Simulation summary

[DFT (PBEsol)] rhombohedral lanthanum orthoferrite, pressurized to 2 GPa: magnetic moment = 0.0 μB/atom [expt.: LaFeO3 (orthorhombic perovskite, Pnma) at ambient pressure: saturation moment per atom 0.0088 μB (single crystal, in a saturating field, weak ferromagnetic moment of canted antiferromagnet)]
[TPSS] hexagonal manganese antimonide in P6_3/mmc, pressurized to 7.5 GPa: magnetic moment = 1.2 μB/atom [expt.: MnSb (P63/mmc) at ambient pressure: net moment 1.8 μB/atom]
[RPBE] cubic praseodymium in Fm-3m: magnetic moment = 2.8 μB/atom
[DFT (PBEsol)] monoclinic NiPdLa4O8 in C2/m (remark: not the ground state): magnetic moment = 0.1 μB/atom